First-principles data

| Formula | Symmetry | Case | experiment | Method | Remark | Result |
|---|---|---|---|---|---|---|
| ZrIn$_{2}$Al | I4/mmm | - | - | WC | doubtful: it includes the strain energy of another functional's geometry | enthalpy of formation -0.34 eV atom⁻¹ |
| Mo$_{4}$AlS$_{8}$ | I$\bar{4}$m2 | (001) facet, film 4.8 angstroms in thickness | - | PBEsol+DMFT | - | largest long-lived d-shell local moment in the paramagnetic state 0.205 Bohr magnetons; maximum equal-time d-shell moment 1.690 Bohr magnetons; quasiparticle mass enhancement 1.240 |
| BaIr$_{2}$ | P4$_{3}$32 | (001) facet, film 10.0 angstroms in thickness | - | PBEsol | - | surface energy γ 1.46 J/m2 |
| ZrTa$_{3}$Al$_{2}$C$_{2}$ | P3m1 | - | - | PBEsol | - | enthalpy of formation -0.62 eV atom⁻¹ |
| Cu2CrGaO4 | C2/m | Cd substituting for Cu, 1 in 8 | CuGa0.5Cr0.5O2 (alloy, rhombohedral delafossite, R-3m): optical gap 3.2 eV (film, 10 K, UV-Vis transmittance) | r2SCAN | - | calculated largest E$_{g}$ near the Fermi energy 1.083 eV; calculated energy gap between occupied and unoccupied states 0.000 eV |
| ordered W$_{0.5}$Mo$_{0.5}$Se$_{2}$ | P$\bar{6}$m2 | substitutional Fe on the W site (Fe$_\text{W}$), 1/4 substitution | - | r2SCAN+rVV10 | - | cell parameter a 3.314 Å; c lattice constant 13.02 Å; average distance from the impurity site to the 6 nearest atoms 2.476 Å; volumetric strain based on volume per atom -0.148 % |
| Y5Zn2Bi | I4/mcm | neutral Zn vacancy, 32-atom cell, from the pure elements | - | HSE06 | doubtful: it includes the strain energy of another functional's geometry | energy of formation 1.79 eV |
| W3MoS5Te3 | Pm | neutral S interstitial, 24-atom cell, from the pure elements | - | r2SCAN+rVV10 | - | energy of formation 1.14 eV |
| La$_{2}$CoGe$_{2}$ | C2/m | - | - | BEEF-vdW | - | density of states N(E) averaged over approximately E$_{F}$ ± 0.4 eV 0.846 states/eV per atom |
| Rh$_{3}$GeBi$_{2}$ | Cm | substitutional Cd on the Bi site (Cd$_\text{Bi}$), 1/12 substitution | - | PBEsol | - | density of states N(E) averaged over approximately E$_{F}$ ± 0.4 eV 0.525 states/eV per atom |
| LiNbO3-type ZnTiO$_{3}$ | R3c | substitutional Cu on the Zn site (Cu$_\text{Zn}$), 1/8 substitution | - | r2SCAN+rVV10 | - | total spin moment per cell 1 Bohr magnetons; largest atomic spin magnetic moment 0.681 Bohr magnetons |
| Y$_{3}$PtZn$_{3}$Si$_{2}$ | P$\bar{6}$2m | (10$\bar{1}$0) facet, film 11.7 angstroms in thickness | - | PBEsol | - | work function Φ 3.05 eV |
| Ti2GaC MAX phase | P63/mmc | (11-20) surface, 6.1 Å film | - | AM05 | - | work function Φ 2.72 eV |
| TaNbCrRu | P4mm | (110) surface, 10.9 Å film | - | MS-PBEl | doubtful: the cells may be in different spin or electronic states, so their differences needn't come from the stated change | density of states N(E) averaged over approximately E$_{F}$ ± 0.2 eV 0.839 states/eV per atom |
| Bi$_{2}$O$_{2}$S | Pnnm | (100) facet, film 3.8 angstroms in thickness | - | PBEsol | - | surface energy γ 0.41 J/m2 |
| ordered Sn$_{0.25}$Ge$_{0.75}$Se$_{0.125}$S$_{0.375}$Te$_{0.5}$ | Pm | - | - | PBEsol | - | calculated band-gap energy 0.28 eV |
| InGa$_{2}$As$_{2}$Sb | Cm | (010) facet, film 6.3 angstroms in thickness | - | optPBE-vdW | - | calculated band-gap energy 0.35 eV |
| Ti$_{2}$TaMoSi$_{4}$ | Pmm2 | - | - | PBEsol | - | density of states N(E) averaged over approximately E$_{F}$ ± 0.4 eV 0.529 states/eV per atom |
| Cu$_{3}$Sn | Pm$\bar{3}$m | - | Cu3Sn (phase not stated): formation enthalpy -8 kcal/mol, or -0.087 eV/atom (298 K) | r2SCAN | - | enthalpy of formation 0.07 eV atom⁻¹ |
| LiSr$_{3}$Ru$_{2}$O$_{9}$ | P$\bar{3}$ | substitutional Ba on the Sr site (Ba$_\text{Sr}$) (site 1 of 2), 1/9 substitution | - | vdW-DF2 | doubtful: it includes the strain energy of another functional's geometry | substitution energy E$_{sub}$ 0.11 eV |
| ordered In$_{0.5}$Ga$_{0.5}$NbO$_{4}$ | P2 | - | - | HSE06 | doubtful: it includes the strain energy of another functional's geometry | enthalpy of mixing ΔH$_{mix}$ from the P2/c end members InNbO$_{4}$ and GaNbO$_{4}$ 14.98 meV per atom |
| La$_{2}$BiS | R$\bar{3}$m | substitutional Se on the S site (Se$_\text{S}$), with 14.3% selenium | - | HSE06 | - | density of states N(E) averaged over approximately E$_{F}$ ± 0.4 eV 0.371 states/eV per atom |
| V2Rh3 | Immm | (010) surface, 5.4 Å film | - | PBEsol | doubtful: the cells may differ in a second way, such as a distortion that only some of them made, so their differences needn't come from the stated change | minimum interatomic distance 2.500 Å |
| HfCo$_{5}$ | F$\bar{4}$3m | - | - | LDA | - | density of states N(E) averaged over approximately E$_{F}$ ± 0.4 eV 1.517 states/eV per atom; spin polarization near the Fermi level -64.27 %; largest atomic spin magnetic moment 1.602 Bohr magnetons |